HfTiN (C2/m); r2SCAN; avg. Bader vol. (Hf) 18.4 Å^3; avg. Bader vol. (Ti) 11.8 Å^3; avg. Bader vol. (N) 11.7 Å^3
AgAu2Pd (Fm-3m, #225); r2SCAN; V/N 16.9 Å^3/atom
CdCuGaS3 (Cm, #8); r2SCAN; EFG tensor eigenvalue Vzz for Ga -4.93 ×10²¹ V/m²; asymmetry parameter of the electric field gradient at Ga 0.28; unsigned quadrupole coupling constant (QCC) of Ga 20.4 MHz; Ga NQR frequency ν_NQR (highest line) 10.3 MHz
HfNa2O6Te (R-3, #148); r2SCAN; nearest-neighbour bond length d(Te–O) 1.91 Å; nearest-neighbour bond length d(Hf–O) 2.06 Å; nearest-neighbour bond length d(Na–O) 2.36 Å
Gd3Pt4 (R-3, #148); r2SCAN; DOS(EF) (with SOC) 0.39 per eV per atom
GaMg2O6V (R3, #146); HSE06; computed minimum direct band gap 3.66 eV; computed band gap with SOC 3.63 eV
Cu2GaPt8 (C2/m, #12); r2SCAN; average interband ε₂ between 800 and 2500 nm 67
Ca3Pt4In7 (C2/m); r2SCAN; ħω_p (intraband, unscreened) 3.90 eV; smallest eigenvalue of the unscreened plasma frequency tensor 3.17 eV; energy of the lowest-lying plasmon 11.89 eV; plasmonic figure of merit −ε′/ε″ at 633 nm 0.76; opaque-surface solar absorptance α_sol 32 %; luminous transmittance T_lum for a 10 nm thin film 29 %
Ba3Cl3F6In (P6_3/m, #176); r2SCAN; V/N 20.4 Å^3/atom [lab value: volume = 20.28 Å³/atom (293 K, diffraction)]
CoLaNaO6W (P2_1, #4); r2SCAN+U; me* 6.50 m0
CeF6Fr3 (C2/m, #12); r2SCAN+U; V/N 26.5 Å^3/atom
Ge6Ir7Tb4 (Im-3m, #229); r2SCAN; n(Ge 4p) per atom summed over filled states 2.9; mean energy of the filled germanium 4p states measured from the Fermi level -3.72 eV